## rhombohedral MoAl5 (space group #167), point defect Ni_Al (next to 9 Al and 3 Mo), 1 in 40
HISS results
density of electronic states g(E) within roughly 0.4 eV on either side of the Fermi level: 0.134 states/eV per atom

## FeCo2NiB4 (space group Pm), Al substituting for B (site 3 of 4), 1 in 16
r2SCAN+rVV10 results
density of electronic states g(E) within roughly 0.4 eV on either side of the Fermi level: 0.332 states/eV per atom

## V7Ir (space group I4/mmm), Mo substituting for V (site 2 of 3), 1 in 28
mBEEF results
density of electronic states g(E) within roughly 0.4 eV on either side of the Fermi level: 0.936 states/eV per atom

## monoclinic HfV2SnS8 (space group #6)
rev-vdW-DF2 results
density of electronic states g(E) within roughly 0.4 eV on either side of the Fermi level: 0.482 states/eV per atom
degree of spin polarisation around EF: 47.32 %
maximum local spin moment: 1.013 Bohr magnetons

## monoclinic Y6As5S (space group #12)
WC results
density of electronic states g(E) within roughly 0.4 eV on either side of the Fermi level: 0.180 states/eV per atom

## Nb10Ga3Sn3 (space group P1), neutral Nb vacancy (next to 1 Ga, 2 Nb and 3 Sn), 32-atom cell
BEEF-vdW results
density of electronic states g(E) within roughly 0.4 eV on either side of the Fermi level: 0.659 states/eV per atom

## rhombohedral Mg4Rh3Ni (space group #166), point defect Zn_Mg (next to 3 Ni and 5 Rh), 1 in 16
N12 results
density of electronic states g(E) within roughly 0.4 eV on either side of the Fermi level: 0.597 states/eV per atom

## monoclinic LaScPd10Ge4 (space group #12)
AM05 results
density of electronic states g(E) within roughly 0.4 eV on either side of the Fermi level: 0.469 states/eV per atom

## trigonal Ta5MoN6 (space group #157), neutral point defect V_N (next to 5 Ta), 36-atom cell
DFT (r2SCAN) results
density of electronic states g(E) within roughly 0.4 eV on either side of the Fermi level: 0.261 states/eV per atom

## tetragonal CaZrFe4Si4 (space group #123), neutral point defect V_Zr, 40-atom cell
OFR2 results
remark: doubtful
density of electronic states g(E) within roughly 0.4 eV on either side of the Fermi level: 0.781 states/eV per atom
total magnetization of the cell: 10.88 Bohr magnetons

## monoclinic Pd6SnBi2 (space group #8), point defect Sb_Sn, 1 in 4
r2SCAN+D3(BJ) results
density of electronic states g(E) within roughly 0.4 eV on either side of the Fermi level: 0.367 states/eV per atom

## rhombohedral Y3In4 (space group #148), neutral point defect V_Y, 28-atom cell
hybrid DFT (HSE06) results
density of electronic states g(E) within roughly 0.4 eV on either side of the Fermi level: 0.494 states/eV per atom

## tetragonal YFeC (space group #131)
DFT-PBEsol results
density of electronic states g(E) within roughly 0.4 eV on either side of the Fermi level: 0.764 states/eV per atom
degree of spin polarisation around EF: -32.76 %
maximum local spin moment: 1.213 Bohr magnetons

## tetragonal V5RuGa2 (space group #115), point defect Nb_V (site 1 of 2), 1 in 20
r2SCAN+rVV10 results
density of electronic states g(E) within roughly 0.4 eV on either side of the Fermi level: 0.947 states/eV per atom

## hexagonal BaAlGe (space group #194), neutral point defect Ba_i, 48-atom cell
DFT (r2SCAN) results
density of electronic states g(E) within roughly 0.4 eV on either side of the Fermi level: 0.389 states/eV per atom

## monoclinic Cr2Ti4TaNbN8 (space group #12)
DFT (r2SCAN) results
density of electronic states g(E) within roughly 0.4 eV on either side of the Fermi level: 0.471 states/eV per atom
degree of spin polarisation around EF: 13.12 %
maximum local spin moment: 2.524 Bohr magnetons
energy relative to the composition-weighted average of CrTi2NbN4 and CrTi2TaN4 in their P2/m forms: -0.768 meV per atom

## monoclinic V7PbAl4C4 (space group #8), far pair
hybrid DFT (HSE06) results
density of electronic states g(E) within roughly 0.4 eV on either side of the Fermi level: 0.405 states/eV per atom

## monoclinic Ba3Al2Bi4 (space group #12)
DFT (r2SCAN) results
density of electronic states g(E) within roughly 0.4 eV on either side of the Fermi level: 0.144 states/eV per atom

## cubic TaFe4Zn (space group #216), point defect Zr_Ta, 1 in 4
GAM results
density of electronic states g(E) within roughly 0.4 eV on either side of the Fermi level: 0.889 states/eV per atom
degree of spin polarisation around EF: -41.81 %
total magnetization of the cell: 33.83 Bohr magnetons
maximum local spin moment: 2.430 Bohr magnetons

## tetragonal CaLaSe2 (space group #141), point defect S_Se, 1 in 16
hybrid DFT (HSE06) results
density of electronic states g(E) within roughly 0.4 eV on either side of the Fermi level: 0.308 states/eV per atom

## cubic BaMnAl3 (space group #221)
r2SCAN+rVV10 results
density of electronic states g(E) within roughly 0.4 eV on either side of the Fermi level: 0.364 states/eV per atom

## NiAgS4 (space group P2/c), neutral Ag vacancy, 24-atom cell
BEEF-vdW results
density of electronic states g(E) within roughly 0.4 eV on either side of the Fermi level: 0.596 states/eV per atom

## hexagonal Hf3ZrN4 (space group #187)
DFT-PBEsol results
density of electronic states g(E) within roughly 0.4 eV on either side of the Fermi level: 0.244 states/eV per atom

## orthorhombic La3Bi2Te (space group #71)
r2SCAN+SOC results
density of electronic states g(E) within roughly 0.4 eV on either side of the Fermi level: 0.412 states/eV per atom

## orthorhombic Ag5Al (space group #59)
MS-B86bl results
density of electronic states g(E) within roughly 0.4 eV on either side of the Fermi level: 0.289 states/eV per atom

## Sc6As2SeS (space group Pm)
SG4 results
density of electronic states g(E) within roughly 0.4 eV on either side of the Fermi level: 0.720 states/eV per atom
energy relative to the composition-weighted average of Sc3AsSe and Sc3AsS in their P21/m forms: 4.693 meV per atom

## Fe4Pt3Ni7 (space group P4/mmm), Co substituting for Fe (site 2 of 2), 25% Co
hybrid DFT (HSE06) results
remark: doubtful: it relaxed to a cell whose proportions differ from the given one's by over 8%
density of electronic states g(E) within roughly 0.4 eV on either side of the Fermi level: 0.366 states/eV per atom
degree of spin polarisation around EF: -35.10 %
total magnetization of the cell: 19.18 Bohr magnetons
maximum local spin moment: 3.423 Bohr magnetons

## Sc2Rh5CuB2 (space group P4/mbm), neutral Cu-on-Rh antisite (4-fold site), 40-atom cell
HISS results
density of electronic states g(E) within roughly 0.4 eV on either side of the Fermi level: 0.303 states/eV per atom

## Y6AsBi5 (space group C2/m)
DFT (r2SCAN) results
density of electronic states g(E) within roughly 0.4 eV on either side of the Fermi level: 0.129 states/eV per atom

## tetragonal YRuGa5 (space group #123), point defect Ag_Ru, 1 in 4
DFT (r2SCAN) results
density of electronic states g(E) within roughly 0.4 eV on either side of the Fermi level: 0.304 states/eV per atom

## hexagonal LuFe2 (space group #194)
HSE12s results
density of electronic states g(E) within roughly 0.4 eV on either side of the Fermi level: 0.756 states/eV per atom
degree of spin polarisation around EF: -65.95 %
maximum local spin moment: 2.953 Bohr magnetons
measured: LuFe2 (Fd-3m): ordered moment = 1.67 μB (for Fe, polarized neutron scattering)

## tetragonal IrGaAl4 (space group #141)
DFT-PBEsol results
density of electronic states g(E) within roughly 0.4 eV on either side of the Fermi level: 0.332 states/eV per atom
Hill-averaged shear modulus GH: 49.00 GPa
Hill-averaged Young's modulus: 126.7 GPa
second-order elastic constant C11: 143.7 GPa
second-order elastic constant C12: 73.24 GPa
second-order elastic constant C13: 80.65 GPa